DFT results

Ba3Zr2TiO9 (P4/mmm) was studied in r²SCAN, where its mean electron effective mass equals 0.77 electron masses.

Within PBE+D3(BJ), SrSnS3 (Pnma) (ε_[100] = +3%, uniaxial) is found to have a mean electron effective mass of 0.51 electron masses.

ordered Zn3Mo0.5W0.5N4 (Pm) was studied in PBEsol, where its mean electron effective mass equals 1.45 electron masses.

Within r²SCAN, ordered Hf0.5Ti0.5I4 (P2) (remark: doubtful) is found to have a mean electron effective mass of 2.42 electron masses.

RbNa3O2 (P-3m1) (on the lattice of RbAg3O2) was studied in PBE (remark: doubtful: the gap is so narrow that the bands may be inverted), where its mean electron effective mass equals 0.22 electron masses.

CdPb3O4 (P4mm) was studied in PBE+D3(BJ), where its mean electron effective mass equals 0.50 electron masses.

PbZnO2 (P4mm) (ε_[110] = +2.4%, uniaxial) was studied in rev-vdW-DF2 (remark: doubtful), where its mean electron effective mass equals 0.68 electron masses.

Hf3Si3N8 (Imm2) (at 4 GPa) was studied in r²SCAN, where its mean electron effective mass equals 0.56 electron masses.

A sheet of BiSbSeTe2 (-1.5% uniaxial strain along a shortest lattice vector) was studied in PBEsol, where its mean electron effective mass equals 0.09 electron masses.

Within PBE, InGaZnO4 (R3m) (+2% biaxial (0001) strain at constant perpendicular cell length) is found to have a mean electron effective mass of 0.16 electron masses. As measured, unstrained InGaZnO4 (amorphous) has an electron mass of 0.34 m_e.

In2Al3As4Sb (Cm) (on the lattice of Ga2Al3As4Sb) was studied in PBEsol+D3 (remark: doubtful), where its mean electron effective mass equals 0.09 electron masses.

Within LDA, H4AsF (P63mc) is found to have a mean electron effective mass of 0.53 electron masses.

wurtzite GaN (P6_3mc) ((0001)-plane biaxial strain: +1%) was studied in PBE, where its mean electron effective mass equals 0.15 electron masses. Experimentally, unstrained GaN (P63mc) has an electron mass of 0.22 m_e (300 K, experimental literature value).

Within PBE, TiSiO4 (C2) ((001)-plane biaxial strain: -1%) (remark: doubtful) is found to have a mean electron effective mass of 4.91 electron masses.

MgScGaO4 (R3m) (+4.5% strain along the [0001] axis, no transverse cell relaxation) was studied in LDA, where its mean electron effective mass equals 0.39 electron masses.

Within PBEsol, ordered Zr0.25Ti0.75O2 (Cm) is found to have a mean electron effective mass of 0.66 electron masses.

Within mBJ, YIn4N5 (I4/m) ((001)-plane biaxial strain: +1.5%) is found to have a mean electron effective mass of 0.16 electron masses.

Within r²SCAN, Sn3Ge4SeTe6 (Cm) is found to have a mean electron effective mass of 0.23 electron masses.

In5ScN6 (P31m) was studied in r²SCAN+D3(BJ)-ATM, where its mean electron effective mass equals 0.15 electron masses.

ordered Pb3WO5Br1.5Cl0.5 (Amm2) (ε_[001] = +1%, uniaxial) was studied in PBE, where its mean electron effective mass equals 1.62 electron masses.

Within PBE, ScBN2 (P3m1) (remark: doubtful) is found to have a mean electron effective mass of 0.93 electron masses.

Within r²SCAN, CsP4F13 (I-4) is found to have a mean electron effective mass of 5.56 electron masses.

WMo3S6Se2 (Cm) (at 6 GPa) was studied in PBE (remark: doubtful), where its mean electron effective mass equals 0.50 electron masses.

Cu4TiS4 (I-42m) was studied in GLLB-SC, where its mean electron effective mass equals 0.83 electron masses.